Simulation summary

With r2SCAN+U, we obtain for F7LiOV2 (Imm2, orthorhombic) a formation energy from the elements of -2.94 eV per atom.
With DFT-r2SCAN, we obtain for As3BaMn4 (P4/mmm, tetragonal) a largest atom-resolved magnetic moment of 3.85 μB, a saturation magnetization of 0.00 T, an absolute DOS spin polarization at EF of 0.0 % and an energetic preference for ferromagnetism over the lowest-lying alternative ordering of -303.4 meV per magnetic atom.
With DFT-r2SCAN, we obtain for Cd3Lu4O9 (C2/m, monoclinic) a calculated density of 9.27 g/cm3, a decomposition energy (negative if stable) of 93 meV per atom and a cohesive energy of 5.67 eV per atom.
Calculations on AlMn2O6Rb (C2/m, monoclinic) with DFT-HSE06 yield a calculated Eg^dir of 4.21 eV.
With PBE+U, we obtain for Na2Mn2As2O7(AsO4) (C2) a largest atom-resolved magnetic moment of 3.92 μB, a saturation magnetization of 0.40 T, an absolute DOS spin polarization at EF of 100 % and an energetic preference for ferromagnetism over the lowest-lying alternative ordering of 4 meV per magnetic atom.
With r2SCAN+rVV10, we obtain for Br2Eu2Te (P-3m1, trigonal) a cell volume per atom of 34.5 Å³/atom.
With DFT-r2SCAN, we obtain for SnTi5 (P-62m, hexagonal) a largest atom-resolved magnetic moment of 0.39 μB, a saturation magnetization of 0.05 T and an absolute DOS spin polarization at EF of 17 %.
Calculations on scheelite O4SrW with DFT-r2SCAN yield an electronic contribution to the dielectric constant from r2SCAN of 3.29.
With DFT-PBE, we obtain for Ga2SiTe (I-42d, tetragonal) a calculated density of 4.59 g/cm3, a decomposition energy (negative if stable) of 35 meV per atom and a cohesive energy of 3.21 eV per atom.
In experiments on AlN (P63mc), the volume is 10.43 Å³/atom (diffraction). With DFT-r2SCAN, we obtain for AlN (F-43m) a cell volume per atom of 10.4 Å³/atom.
Calculations on Re3Si4Ta2 (P21/c, monoclinic) with DFT-r2SCAN yield a net magnetization of 0.00 Bohr magnetons per atom.
With DFT-HSE06, we obtain for BF4Li (I41/a, tetragonal) a calculated Eg^dir of 11.23 eV.
Experiment gives Ni2Y (Fd-3m) a volume of 15.04 Å³/atom (diffraction). Calculations on MgCu2-type Ni2Y with DFT-PBE yield a cell volume per atom of 15.5 Å³/atom.
In experiments on KNbF6 (P-4c2), the volume is 16.85 Å³/atom (diffraction). Calculations on KNbF6 (P-31c) with DFT-r2SCAN yield a cell volume per atom of 21.6 Å³/atom.
Calculations on Si6Sr (Cmcm, orthorhombic) with DFT-r2SCAN yield a net magnetization of 0.00 Bohr magnetons per atom.
Calculations on Bi2FeCrO6 (R3) with r2SCAN+U yield an elastic shear modulus of 58 GPa and an E of 151 GPa.
With DFT-r2SCAN, we obtain for MnSi6Ti2 (C222, orthorhombic) an incompressibility of 136 GPa.
With DFT-PBE, we obtain for Cs2LiNbS4 (Fddd, orthorhombic) a net magnetization of 0.00 Bohr magnetons per atom.
Calculations on cubic Br6Cs2Sn with HSEsol yield a cell volume per atom of 35.2 Å³/atom.
Calculations on B4H2U2Zr (R-3m, rhombohedral) with DFT-PBE yield a cell volume per atom of 10.5 Å³/atom.
Calculations on CsFeNbO4 (I-4, tetragonal) with DFT-PBE yield a formation energy from the elements of -2.04 eV per atom.
Calculations on SrMnO3 (Pm-3m) with r2SCAN+U yield an elastic shear modulus of 129 GPa and an E of 314 GPa.
Experiment gives Cs3Cu8Se6 (C2/m) a volume of 22.98 Å³/atom (diffraction). With DFT-r2SCAN, we obtain for Cs3Cu8Se6 (C2/m, monoclinic) a cell volume per atom of 22.5 Å³/atom.
With r2SCAN+D4, we obtain for Cl2HLuO (C2/m, monoclinic) a net magnetization of 0.00 Bohr magnetons per atom.